Computed values

RbWN2F (space group P4/mmm) / optB86b-vdW / ΔHf -0.91 eV per atom
ZrCaO3 (space group P4mm) / GW (G0W0 from LDA) / computed energy gap 5.27 eV
Y2C3 (space group I-43d), -1.5% uniaxial strain along [111], other dimensions held / DFT (PBEsol) / average nearest-neighbor distance ⟨dNN⟩ 1.791 Å / shortest C–neighbor distance in the first coordination shell 1.339 Å / longest C bond length in the first coordination shell 1.339 Å
In2SeS, sheet, +1.2% biaxial strain in its plane / PET-MAD-S 1.6 (machine-learned potential) (remark: without LO-TO splitting) / highest-frequency Γ mode without LO–TO splitting 271 1/cm
AlN (space group P63/mmc), started as NiAs type / r2SCAN0 / computed energy gap 7.51 eV; vs experiment: AlN (phase not stated): band gap 6.2 eV (298 K, second group's measurement, ±0.1 eV, optical absorption)
YAlPAs (space group R3m), on the lattice of InAlPAs / DFT (LDA) / softest optical mode frequency at q = 0 (negative if unstable) -40.36 1/cm
TlCuO2 (space group P4/mmm), at 12 GPa / DFT (PBE) / volume per atom 12.2 A^3/atom
PbSnSSe (space group R3m) / DFT (LDA) (remark: without LO-TO splitting) / highest-frequency Γ mode without LO–TO splitting 188 1/cm
LaNaS2 (space group I41/amd), started as I41/amd / hybrid DFT (HSE06) / computed minimum vertical band gap 3.300 eV
rhombohedral Bi (space group R-3m) / DFT (PBE) (remark: doubtful) / average DOS within approximately ±0.4 eV of the Fermi level 0.161 states/eV per atom
B3 ZnO / HSE06@PBE / computed energy gap 2.44 eV; vs experiment: band gap 3.27 eV (zinc blende)
HfGeTi2Se8 (space group Pmm2) / rVV10 / volume per atom 25.2 A^3/atom
cinnabar-type CdTe (space group P3121) / PET-OMat-S (machine-learned potential) / bulk modulus B0 39 GPa; vs experiment: CdTe (cubic ZnS type, F-43m): bulk modulus 42 GPa (mean cation polyhedral modulus, equals crystal's by symmetry)
SnO (space group Pmn21) / PBE+D3(BJ) / longest O bond length in the first coordination shell 2.169 Å
B2 AlSc, +3% biaxial strain in the (111) plane / PET-OMAD-S (machine-learned potential) / volume per atom 19.8 A^3/atom
MoWNbSi6 (space group Fmm2) / DFT (r2SCAN) / lattice parameter a 4.568 Å / unit-cell parameter b 7.926 Å / c-axis lattice parameter 13.70 Å / mass per unit volume 7.245 g/cc / average nearest-neighbor distance ⟨dNN⟩ 2.618 Å / shortest Nb–neighbor distance in the first coordination shell 2.636 Å
fluorite-type SiO2 / DFT (r2SCAN) (remark: doubtful: it includes the strain energy of another functional's geometry) / energy relative to the P43212 phase 1296 meV per atom
AgLaO2 (space group P-6m2), -1.5% biaxial strain in the (0001) plane / DFT (PBE) / D(EF) 0.036 states/eV per atom / energy relative to the unstrained structure 3.695 meV per atom / mean biaxial stress (tension positive) -2.176 GPa
ordered Sn0.8Ge0.2S0.6Te0.4 (space group Cm) / DFT (PBEsol) / shortest Te–neighbor distance in the first coordination shell 2.869 Å / longest Te bond length in the first coordination shell 3.208 Å
NaCl-type SnSe / rSCAN / volume per atom 27.2 A^3/atom; vs experiment: volume 27.27 Å³/atom (diffraction)
ordered ZnSe0.5Te0.5 (space group R3m) / Stillinger-Weber (force field) / volume per atom 25.6 A^3/atom
PtRuGeSi (space group Pmn21) / SevenNet-0 (machine-learned potential) / softest optical mode frequency at q = 0 (negative if unstable) 56.80 1/cm
Hf4SnGeSi2O16 (space group P-4m2) / DFT (PBE) (remark: doubtful) / mh* (harmonic average over directions) 2.977 m₀
IrCo3GeSi3 (space group R3) / PET-OMat-S (machine-learned potential) (remark: without LO-TO splitting) / highest-frequency Γ mode without LO–TO splitting 393 1/cm
Sr2KAsI2 (space group P-6m2) / PET-OMAD-S (machine-learned potential) / volume per atom 36.7 A^3/atom
Ce (space group P63/mmc) / DFT (LDA) / volume per atom 22.4 A^3/atom; vs experiment: Ce (Fm-3m): volume 34.37 Å³/atom (diffraction)
CoMoSi (space group F-43m) / DFT (r2SCAN) / magnetic moment per atom 0.30 μB/atom
fluorite HfO2 / HSE06@PBE / computed energy gap 5.62 eV; vs experiment: HfO2 (phase not stated): band gap 5.8 eV (approximate value)
Al2Co4NbTi (space group Pmm2), +1% uniaxial strain along [001] / DFT (PBEsol) / lattice parameter a 3.630 Å / unit-cell parameter b 3.832 Å / c-axis lattice parameter 7.224 Å / mass per unit volume 7.115 g/cc / average nearest-neighbor distance ⟨dNN⟩ 2.478 Å / shortest Ti–neighbor distance in the first coordination shell 2.385 Å
Al3YLa2O9 (space group P-3m1), +1.6% uniaxial strain along [11-20], other dimensions held / SevenNet-l3i5 (machine-learned potential) / energy relative to the unstrained structure 3.080 meV per atom / stress along the uniaxial loading direction (positive for tension) 5.609 GPa
W3NbSe8 (space group Imm2) / PBE+D3(BJ) / lattice parameter a 3.317 Å / unit-cell parameter b 25.32 Å / c-axis lattice parameter 5.745 Å / mass per unit volume 8.782 g/cc / average nearest-neighbor distance ⟨dNN⟩ 2.542 Å / shortest W–neighbor distance in the first coordination shell 2.532 Å
ordered Si2.5Ge0.5N4 (space group Pm), +2.4% uniaxial strain along [010] / DFT (PBEsol) / mh* (harmonic average over directions) 1.017 m₀ / energy relative to the unstrained structure 8.648 meV per atom / stress along the uniaxial loading direction (positive for tension) 10.61 GPa